Calculations on Bi2O2Se in I4/mmm with HLE17 yield a mean electron mass of 0.21 electron masses. Measurements on it find an electron mass of 0.14 m_e (body-centred tetragonal, single crystal, in the basal plane, 10 K, ARPES). Calculations on TiSn3S7Se in R3m (+2% uniaxial strain along [0001], other dimensions held) with hybrid DFT (HSE06) yield a mean electron mass of 0.51 electron masses.